| crystal | symmetry | system | method | remark | result | experiment |
|---|---|---|---|---|---|---|
| In1 Mo3 | P4/mmm | - | PET-MAD-S 1.6 (machine-learned potential) | doubtful: it relaxed to a cell whose proportions differ from the given one's by over 8% | elastic stiffness coefficient c44 75.06 GPa; νH 0.341; polycrystalline longitudinal sound velocity 5.031 km/s; polycrystalline shear wave velocity 2.472 km/s; ΘD (elastic) 321.5 K | - |
| Mg1 Se3 Zn2 | P-3m1 | - | r²SCAN | - | heat of formation -0.82 eV/atom | - |
| Cu1 Ni4 Zn5 | P4/mmm | - | GGA-PBEsol | - | bulk elastic modulus 164 GPa | - |
| Ag1 Cd1 Hf1 Pd1 | F-43m | - | GGA-PBEsol | - | elastic stiffness coefficient c44 69.84 GPa; direction-averaged ωp 4.660 eV; product of resistivity and electron mean free path, averaged over directions 11.83 10⁻¹⁶ Ω m²; νH 0.385 | - |
| Cd4 Mg1 Se5 | R3m | +1.2% (0001) biaxial strain | r²SCAN | - | lowest zone-centre optic mode frequency (negative when imaginary) 25.50 cm⁻¹ | - |
| Cd4 S1 Te4 Zn1 | R3m | - | r²SCAN | - | cell volume per atom 31.8 Å³ per atom | - |
| MgZnSn2As4 | I-4 | - | r²SCANh | - | theoretical electronic band gap 1.03 eV | - |
| W2Nb4C5Si | P3m1 | - | PET-OMat-S (machine-learned potential) | - | lowest zone-centre optic mode frequency (negative when imaginary) 57.18 cm⁻¹ | - |
| Mo2 Ru1 | I4/mmm | - | HSEsol | without LO-TO splitting | highest-frequency Γ mode without LO–TO splitting 299 cm⁻¹ | - |
| Al2 La1 Si2 | P-3m1 | - | GGA-PBEsol | - | out-of-plane (c-axis) ρλ product 52.34 10⁻¹⁶ Ω m² | - |
| Au1 In1 Sn1 Zr1 | Pmmm | - | GGA-PBEsol | - | intrinsic resistivity at 300 K 21.3 μΩ cm | - |
| Ba1 Li4 Pt2 | I4/mmm | in the unit cell of BaPt2Au4 | vdW-DF-cx | - | density of states N(E) averaged over approximately EF ± 0.2 eV 0.601 states/eV per atom | - |
| Bi2 Cu2 O2 S1 Se1 | P4mm | -1.2% [001] uniaxial strain | r²SCAN+D3(BJ) | - | lowest zone-centre optic mode frequency (negative when imaginary) 49.04 cm⁻¹ | - |
| Cu1 Rh2 Ru1 Zr8 | I4/mmm | - | PBEsol+DMFT | - | maximum dynamically screened moment of a d shell in the paramagnetic state 0.090 Bohr magnetons; max. d-shell μ_inst 1.477 Bohr magnetons; mass enhancement m*/m 1.042 | - |
| beta-HgS | F-43m | - | vdW-DF-cx+U | - | theoretical electronic band gap 0.00 eV | HgS (F-43m): optical gap 0.54 eV (film, absorption edge from transmission and reflection) |
| Zn2CdHgS3Se | Amm2 | +2.25% biaxial strain in the (100) plane | GGA-PBEsol | - | cell volume per atom 23.3 Å³ per atom | - |
| MgAgBr3 | R-3 | - | PBEsol+D3(BJ) | - | orientationally averaged effective hole mass (harmonic average) 1.197 mₑ | - |
| HfMnCuRh | F-43m | - | HSE | - | net magnetization 1.20 Bohr magnetons per atom | - |
| Cd1 Hg4 S2 Se1 Te2 | Cm | - | Stillinger-Weber (force field) | - | polycrystalline shear wave velocity 1.577 km/s; ΘD (elastic) 171.9 K | - |
| Cu2 Mg1 Si2 Y1 | P-3m1 | - | PET-OMat-S (machine-learned potential) | - | cell volume per atom 16.6 Å³ per atom | - |
| Al3 Ga1 N4 | P-4m2 | +1% (100) biaxial strain | G0W0+BSE | - | refractive index at 589 nm including excitonic effects 2.251 | - |
| Ir1 Pt1 W2 | I4/mmm | - | vdW-DF-cx | - | density of states N(E) averaged over approximately EF ± 0.2 eV 0.597 states/eV per atom; mean Fermi velocity ⟨vF⟩ 5.167 10⁵ m/s | - |
| Cd1 Se3 Te2 Zn4 | R3m | - | Stillinger-Weber (force field) | - | bulk elastic modulus 67 GPa | - |
| As1 Cd1 I1 Sr1 | R-3m | +2% (0001) biaxial strain | LDA | without LO-TO splitting | highest-frequency Γ mode without LO–TO splitting 182 cm⁻¹ | - |
| Ca2Sn3As | Cm | - | SevenNet-l3i5 (machine-learned potential) | - | heat of formation -0.53 eV/atom | - |
| In3 Mg2 Zr3 | C222 | - | GGA-PBEsol | - | cell volume per atom 21.8 Å³ per atom | - |
| NiGe (nickel germanide) | P4/nmm | - | MS2 | - | density of states N(E) averaged over approximately EF ± 0.2 eV 0.298 states/eV per atom; mean Fermi velocity ⟨vF⟩ 6.009 10⁵ m/s | - |
| B1 In3 N2 P2 | P-4m2 | - | GGA-PBEsol | - | density of states N(E) averaged over approximately EF ± 0.2 eV 0.120 states/eV per atom; modulus of rigidity (Hill average) 47.26 GPa; modulus of elasticity (Hill average) 124.8 GPa; elastic stiffness coefficient c11 168.8 GPa; elastic stiffness coefficient c12 75.15 GPa; elastic stiffness coefficient c13 92.92 GPa | - |
| Cu2 Mg1 S4 Si1 | I-42m | +2.25% (001) biaxial strain | GGA-PBEsol | - | static k value 9.4 | - |
| Ir1 Sc1 Ti1 | P-62m | - | r²SCAN | - | cell volume per atom 18.1 Å³ per atom | - |
| MgCo2Al3 | P4/mmm | - | HSE | - | density of states N(E) averaged over approximately EF ± 0.2 eV 0.270 states/eV per atom | - |
| orthorhombic AgCNS | - | - | LDA | - | cell volume per atom 18.1 Å³ per atom | volume 20.16 Å³/atom (diffraction) |